Formula & Space group & System & Theory & Computed bandgap energy [eV] & experimental value \\
\hline
Ba2PdSn6 & P-3m1 & (10-10) surface, 11.9 Å film & r2SCAN & 0.00 & - \\
CsBr$_3$ (11$\bar{2}$0) surface & R$\bar{3}$m, #166 & slab thickness = 6.4 Å & r2SCAN+D3(BJ)-ATM+SOC & 2.38 & - \\
Ti$_6$N$_2$O (10$\bar{1}$0) surface & P$\bar{3}$1m, #162 & slab thickness = 8.9 Å & HISS & 0.00 & - \\
Cs2Ge3Te5 & C2/m & (010) surface, 4.3 Å film & PBEsol & 0.68 & - \\
CrSbS$_3$ (001) surface & Pnma, #62 & slab thickness = 6.3 Å & HSE12 & 2.40 & bulk CrSbS3 (Pnma): band gap = 0.9 eV (resistivity against temperature) \\
PbHfMg$_2$ & P4/mmm, #123 & - & rMGGAC & 0.00 & - \\
CdI$_2$ & R$\bar{3}$m, #166 & free-standing 2D crystal, 1L & r2SCAN+D3(BJ)-ATM & 2.93 & bulk CdI2 (phase not stated): band gap = 3.48 eV \\
GaCu$_2$Ca$_2$ & - & thin (100)-oriented layer, thickness ~8 Å, Cd replacing the outermost Ca atoms & AM05 & 0.00 & - \\